First-principles data

compound, symmetry, system, functional, remark, result, measured
monoclinic NaAgN₂O₄, "Cm, No. 8", -, DFT-PBE, -, lattice constant a 8.236 Å; lattice constant b 3.700 Å; lattice constant c 8.040 Å; β of the conventional cell 97.67 °, -
argutite (germania), -, "(101)-oriented surface, 7.3 Å film", DFT-r2SCAN, doubtful, theoretical band gap 2.57 eV, "bulk GeO2 (rutile, P42/mnm): band gap = 4.6 eV (single crystal, spectroscopic ellipsometry)"
rhombohedral NaSbSSe, "R3m, No. 160", -, DFT-PBE, -, electron effective mass 0.20 electron masses, -
BiSbSeTe₂, -, "v_Bi× in a sheet, 35-atom cell", DFT-PBEsol, doubtful, work function 4.28 eV, -
orthorhombic ordered Sn₀.₅Ge₀.₅Se, "Pmc2₁, No. 26", "isolated sheet, 2 layers", DFT (LDA), -, theoretical smallest direct gap 0.909 eV, -
rhombohedral Mg₂SiGeO₆, "R3, No. 146", -, DFT-r2SCAN, -, lattice constant a 4.843 Å; lattice constant c 13.60 Å, -
tetragonal Ag₂NiSn, "P4/nmm, No. 129", "(100)-oriented surface, 4.2 Å film", DFT-r2SCAN, -, work function 4.21 eV, -
Ti5Si3, P63/mcm, -, DFT-PBEsol, -, density of states within about 0.4 eV of the Fermi level 0.688 states/eV per atom, -
ScIn3N4, Pm-3m, "mercury on the scandium site, 1 in 4", DFT-PBEsol, -, net spin moment of the cell 1 μB; largest spin moment on one atom 0.101 μB, -
Ge5SiAsP5, -, "neutral As-on-P antisite (site 3 of 5) in a sheet, 36-atom cell", DFT (LDA), doubtful, ionization energy 5.84 eV, -
Nb2C, P-3m1, "(11-20) surface, 4.7 Å film", DFT-PBEsol, -, density of states within about 0.2 eV of the Fermi level 0.845 states/eV per atom, -
trigonal MgZn₂O₃, "P3m1, No. 156", "v_Zn× (site 2 of 4), 36-atom cell", DFT-PBEsol, -, mean outward shift of the defect site's first shell of neighbours 0.274 Å; largest shift of a host atom 0.391 Å, -
rhombohedral Li₂CdSiGe₂, "R3m, No. 160", "Pb_Li (site 2 of 2), 1 in 8", optB88-vdW, doubtful: it includes the strain energy of another functional's geometry, substitution energy 2.01 eV, -
2H-aluminum nitride, -, "(101̄0)-oriented surface, 16.2 Å film", DFT-r2SCAN, -, ionization energy 5.81 eV, "AlN (P63mc): ionisation energy = 9.5 eV (air-exposed epitaxial film, unchanged after sputter and anneal, synchrotron ARUPS)"
hexagonal TiGe, "P6₃/mmc, No. 194", -, DFT-PBE, -, volume 21.7 Å³ per atom, -
rhombohedral TiSn₃S₄Te₄, "R3m, No. 160", -, DFT-PBEsol, -, lattice constant a 7.819 Å; lattice constant c 18.78 Å, -
marcasite-type ruthenium diarsenide, "Pnnm, No. 58", "(010)-oriented surface, 9.3 Å film", DFT-PBE, "doubtful: the k-mesh, or the interpolation on it, may be too coarse", work function 4.91 eV, -
orthorhombic ordered Hf₀.₂₅Zr₀.₇₅N, "Cmmm, No. 65", "Ti_Hf, 1 in 4", DFT-r2SCAN, -, lattice constant a 6.457 Å; lattice constant b 9.105 Å; lattice constant c 3.218 Å; mean distance from the doped site to its 6 nearest neighbours 2.239 Å; change in volume per atom -0.860 %, -
monoclinic Hg₉Zn₉P₂S₁₆, "Cm, No. 8", far pair, CHGNet 0.3.0+D3(BJ) (machine-learned potential), -, interaction energy of the pair (negative for attraction) 0.102 eV, -
trigonal MoSSe, "P3̄m1, No. 164", "isolated sheet, 1 layer", PET-MAD-S 1.6+D3(BJ) (machine-learned potential), -, formation energy -0.82 eV per atom, -
W3MoGeSi7, Amm2, -, DFT-PBEsol, -, density of states within about 0.4 eV of the Fermi level 0.156 states/eV per atom, -
6R-CaSi2, R-3m, "neutral Si vacancy (site 1 of 2), 24-atom cell", DFT-r2SCAN, -, mean outward shift of the defect site's first shell of neighbours -0.352 Å; largest shift of a host atom 0.399 Å, -
orthorhombic chromium tetraboride, "Immm, No. 71", "(110)-oriented surface, 4.9 Å film", MACE-MPA-0 (machine-learned potential), -, surface energy 2.22 J/m², -
ZnWO4, C2/c, -, DFT (LDA), -, volume 11.2 Å³ per atom, ZnWO4 (P2/c): volume = 11.03 Å³/atom (diffraction)
tetragonal GaAl₂As₃, "I4̄m2, No. 119", "(100)-oriented surface, 8.1 Å film", MACE-MPA-0 (machine-learned potential), -, surface energy 0.62 J/m², -
orthorhombic SnGeSi₄, "Imm2, No. 44", -, DFT-PBE, -, theoretical widest gap near the Fermi level 0.328 eV; theoretical gap between filled and empty levels 0.328 eV, -
ScTaGaAl, Pmm2, "(110) surface, 7.1 Å film", DFT-PBEsol, "doubtful: the k-mesh, or the interpolation on it, may be too coarse", density of states within about 0.2 eV of the Fermi level 0.945 states/eV per atom, -
monoclinic Mg₂SnSiAs₄, "C2, No. 5", "v_Sn×, under -3% of biaxial strain in the (110) plane, 32-atom cell", DFT-PBEsol, "doubtful: the moment doesn't fit the electron count, so bands are partly filled on this k-mesh", net spin moment of the cell 1.462 μB; largest spin moment on one atom 0.153 μB, -
tetragonal CoAgAl₂, "P4/mmm, No. 123", "Au_Ag, under -3% of biaxial strain in the (001) plane (on the ordered crystal's own axes), 1 in 8", DFT-PBEsol, -, lattice constant a 2.764 Å; lattice constant c 7.032 Å; mean distance from the doped site to its 12 nearest neighbours 2.819 Å; change in volume per atom -0.125 %, -
rock-salt lead telluride, -, "Sb_Te, 1 in 16", DFT-r2SCAN, -, lattice constant a 6.516 Å; mean distance from the doped site to its 6 nearest neighbours 3.178 Å; change in volume per atom -0.960 %, -
monoclinic NbWMo₂S₈, "Pm, No. 6", "isolated sheet, 1 layer", PBE+D3(BJ), -, mean distance to the nearest neighbour 2.408 Å; height between the outermost atoms 3.145 Å; lattice constant a 3.209 Å; lattice constant b 11.11 Å, -
monoclinic ordered ZnS₀.₆Se₀.₄, "Cm, No. 8", "v_S× (site 1 of 3), 30-atom cell, from the pure elements", AM05, doubtful: it includes the strain energy of another functional's geometry, formation energy 3.55 eV, -